Compound & Symmetry & System & Functional & Remark & Result & measured \\
\hline
wurtzite AlAs & P63mc & - & r2SCAN+D3(BJ)-ATM & - & computed band gap 2.13 eV & AlAs (F-43m): band gap 2.2 eV (0 K) \\
B2 PtAl & Pm$\bar{3}$m & -1.5% biaxial strain in the (001) plane & DFT-r2SCAN & - & volume 14.4 Å³ per atom & - \\
hexagonal ordered In$_{0.5}$Ga$_{0.5}$Se$_{0.5}$Te$_{0.5}$ & P6$_3$mc & - & optB88-vdW & - & computed band gap 0.18 eV & - \\
MgO & Fm-3m & - & DFT-PBEsol & - & shear modulus (Hill average) 127.5 GPa; Young's modulus (Hill average) 302.8 GPa; Poisson's ratio (Hill average) 0.187; longitudinal speed of sound in a polycrystal 9.608 km/s; transverse speed of sound in a polycrystal 5.962 km/s; elastic Debye temperature 929.7 K & shear modulus 131 GPa (periclase, 298 K, isotropic aggregate (VRH)), Young's modulus 332 GPa (298 K, Irtran 5), Poisson's ratio 0.18 (295 K, Voigt-Reuss-Hill average of measured elastic constants), longitudinal speed of sound 9.661 km/s, transverse speed of sound 6.05 km/s (298 K), Debye temperature 946 K (periclase, single crystal) \\
rhombohedral MgSi$_2$ & R$\bar{3}$m & +1.6% uniaxial strain along [0001] & CHGNet 0.3.0 (machine-learned potential) & - & energy relative to the unstrained cell 0.773 meV/atom; uniaxial stress, positive in tension 0.785 GPa & - \\
orthorhombic HfWC & Pnma & - & DFT-PBEsol & - & density of states within about 0.4 eV of the Fermi level 0.411 states/eV per atom & - \\
rhombohedral YAlN$_2$ & R$\bar{3}$m & - & DFT (LDA) & - & hole mass (harmonic mean over directions) 0.461 m_e & - \\
orthorhombic V$_2$TaMoO$_8$ & Cmmm & -2.25% uniaxial strain along [100] & DFT-PBE & - & longest distance from Mo to its first shell of neighbours 2.036 Å; mean transverse strain 0.635 % & - \\
tetragonal Sr$_3$Ti$_2$SnO$_9$ & P4/mmm & -1.6% uniaxial strain along [001] & DFT-PBEsol & - & computed smallest direct gap 2.238 eV & - \\
monoclinic TiNbNO$_3$ & P2$_1$ & on the lattice of ZrNbNO3 & DFT-HSE06 & - & computed smallest direct gap 3.477 eV & - \\
WSSe & - & free-standing 2D crystal, -1.5% biaxial strain in its plane & DFT-PBE & doubtful & ionization potential 5.72 eV & - \\
trigonal ordered Hf$_{0.5}$Zr$_{0.5}$Cl$_3$ & P312 & at 3 GPa & DFT (LDA) & - & density of states within about 0.2 eV of the Fermi level 0.720 states/eV per atom & - \\
4H-Cu & - & +0.5% uniaxial strain along [11-20] & DFT-PBEsol & - & volume 11.3 Å³ per atom & unstrained Cu (Fm-3m): volume 11.81 Å³/atom (diffraction) \\
orthorhombic Na$_3$ScAs$_2$ & Cmmm & - & DFT-PBEsol & - & lowest optical phonon at the zone centre (negative if imaginary) -30.40 cm⁻¹ & - \\
rhombohedral Pt$_4$Au$_3$ & R3m & - & DFT (LDA) & - & lattice constant a 2.787 Å; lattice constant c 48.62 Å; density 20.88 g/cm³; mean distance to the nearest neighbour 2.776 Å; shortest distance from Pt to its first shell of neighbours 2.760 Å; longest distance from Pt to its first shell of neighbours 2.837 Å & - \\
tetragonal Y$_2$AgGa & P4/mmm & at 6 GPa & DFT-PBEsol & - & volume 20.9 Å³ per atom & - \\
trigonal Mg$_2$ZnO$_3$ & P$\bar{3}$m1 & - & DFT (LDA) & - & lattice constant a 2.963 Å; lattice constant c 7.223 Å; density 4.899 g/cm³; mean distance to the nearest neighbour 2.083 Å; shortest distance from O to its first shell of neighbours 2.073 Å; longest distance from O to its first shell of neighbours 2.113 Å & - \\
trigonal GaAl$_2$P$_3$ & P3m1 & - & DFT-PBE & - & lowest optical phonon at the zone centre (negative if imaginary) 85.70 cm⁻¹; mean electronic relative permittivity 8.926 & - \\
cubic ordered TlCl$_{0.5}$Br$_{0.5}$ & Fd$\bar{3}$m & - & PET-OMAD-S (machine-learned potential) & - & volume 33.4 Å³ per atom & - \\
monoclinic Sc$_2$InAl$_3$N$_6$ & Cm & -4.5% biaxial strain in the (001) plane & DFT-PBEsol & - & volume 9.8 Å³ per atom & - \\
rutile-type MnF$_2$ & - & - & DFT-PBE & - & bulk modulus 86 GPa & bulk modulus 89.44 GPa (rutile, 293 K, adiabatic, Hill average of single-crystal constants, pulse ultrasonic) \\
chalcopyrite AgInSe$_2$ & I$\bar{4}$2d & at 3 GPa & SevenNet-l3i5 (machine-learned potential) & - & volume 27.4 Å³ per atom & AgInSe2 (I-42d) at ambient pressure: volume 27.00 Å³/atom (diffraction) \\
orthorhombic RuRhPtNi & Pmmm & - & DFT-PBE & - & computed band gap 0.00 eV & - \\
Sc3AlN4 & R-3m & - & DFT-r2SCAN & - & elastic constant C33 490.2 GPa; elastic constant C44 150.8 GPa; Poisson's ratio (Hill average) 0.214; longitudinal speed of sound in a polycrystal 10.12 km/s; transverse speed of sound in a polycrystal 6.102 km/s; elastic Debye temperature 912.5 K & - \\